[an optimally tuned hybrid with spin-orbit coupling] Cs3Sb2Br9 (P-3m1), on the r2SCAN+rVV10 structure: calculated smallest direct band-gap energy Eg,dir = 3.06 eV [expt.: optical gap = 2.3 eV (powder)]